## Sb2SeTe2 (C2/m)
HSE03 results
theoretical band gap: 0.20 eV
measured: Sb2SeTe2 (alloy, R-3m): band gap 0.38 eV (4.2 K, infrared transmission)

## NbZrSi2O8 (I-4m2)
SevenNet-l3i5 (machine-learned potential) results
volume: 11.1 Å³/atom

## W3Ag (P2/m), +2% biaxial strain in the (010) plane
PBE results
volume: 16.8 Å³/atom

## SiCO4 (C2221), -1.2% uniaxial strain parallel to [001]
PBEsol results
volume: 10.1 Å³/atom

## Ga3As2P (P3m1)
LDA results
theoretical band gap: 0.82 eV

## BiSbTe3, 2D form, biaxial strain ε_∥ = +1.5%
PBE+D3 results
remark: without LO-TO splitting
highest zone-center phonon frequency: 161 cm-1

## Zr2N2S (P63/mmc)
PBEsol results
remark: doubtful
volume: 14.2 Å³/atom
measured: volume 14.47 Å³/atom (diffraction)

## PtNiGeSi (Pm), (001) in-plane biaxial strain of -1.5%
PBE results
theoretical band gap: 0.00 eV